Calculated properties

compound  space group  system  theory  result  experiment
YAlO3 (yttrium monoaluminate)  R32  uniaxial [0001] strain of -3%, laterally clamped  DFT-PBEsol  lowest ω_opt(Γ) (< 0 if imaginary) 116.7 cm-1; relative permittivity εr (electronic contribution, averaged over directions) 3.990; n∞ (orientational average) 1.998; extraordinary minus ordinary refractive index -0.094  unstrained YAlO3 (Pnma): size of the birefringence 0.017 (single crystal, at 589 nm); unstrained YAlO3 (orthorhombic distorted perovskite (Pbnm), Pnma): electronic permittivity 3.677 (single crystal, along a, 300 K, spectroscopic ellipsometry); unstrained YAlO3 (perovskite): refractive index 1.94 (emission peak 347 nm)
Hg2MgO3  Cmc2_1  -  MACE-MPA-0 (machine-learned potential)  lowest ω_opt(Γ) (< 0 if imaginary) 37.46 cm-1  -
InGaAsBi  R3m  -  DFT-PBEsol  lowest ω_opt(Γ) (< 0 if imaginary) 34.20 cm-1  -
GeGaSbTe4  I-4m2  -  PET-OMat-S (machine-learned potential)  lowest ω_opt(Γ) (< 0 if imaginary) -101.2 cm-1  -
TiSi2C3  I-4m2  -  DFT-r2SCAN  lowest ω_opt(Γ) (< 0 if imaginary) 225.2 cm-1  -
AgPtMo2  Pmm2  -  PET-OMAD-S (machine-learned potential)  lowest ω_opt(Γ) (< 0 if imaginary) 88.96 cm-1  -
Mo2SSe3  -  two-dimensional (2D) nanosheet, uniaxial ε = +1% along the shortest lattice translation  GFN1-xTB (tight binding)  lowest ω_opt(Γ) (< 0 if imaginary) 90.64 cm-1  -
Zn2GeO3  P3m1  -  DFT (LDA)  lowest ω_opt(Γ) (< 0 if imaginary) -41.02 cm-1  -
SnSi3  P-4m2  +2% equibiaxial strain in (110)  GFN1-xTB (tight binding)  lowest ω_opt(Γ) (< 0 if imaginary) 79.88 cm-1  -
Ni2InYO6  R3  -  PET-OMat-S (machine-learned potential)  lowest ω_opt(Γ) (< 0 if imaginary) 128.7 cm-1  -
VNiSi  F-43m  on the lattice of TaNiSi  DFT-r2SCAN  lowest ω_opt(Γ) (< 0 if imaginary) 213.6 cm-1  -
Al2NP  R3m  uniaxial [1-100] strain of +2%, laterally clamped  PET-MAD-S 1.6 (machine-learned potential)  lowest ω_opt(Γ) (< 0 if imaginary) 166.6 cm-1  -